According to r²SCAN, hcp Mg (P63/mmc) has a V/N of 23 Å^3/atom. Experimentally, it has a volume of 23.79 Å³/atom (diffraction).

At the r²SCAN+rVV10 level, beta-bismuth oxide shows a V/N of 17 Å^3/atom. Experiment gives it a volume of 16.91 Å³/atom (diffraction).

According to r²SCAN+rVV10, Ba2Ag2Sn (C2/c) has a V/N of 30 Å^3/atom.

At the rev-vdW-DF2 level, trigonal Al4C2SSe (P3m1, No. 156) shows a V/N of 16 Å^3/atom.

At the r²SCAN level, tetragonal intermetallic MnAl3 (I4/mmm, No. 139) shows a V/N of 14 Å^3/atom.

At the r²SCAN level, rhombohedral Ir3Se6Te2 (R-3, No. 148) shows a V/N of 22 Å^3/atom.

According to revTPSS, orthorhombic intermetallic Sr2Au3Zn2 (Cmcm, No. 63) has a V/N of 23 Å^3/atom.

According to r²SCAN, rhombohedral C4OTi5 (R-3m, No. 166) has a V/N of 10 Å^3/atom.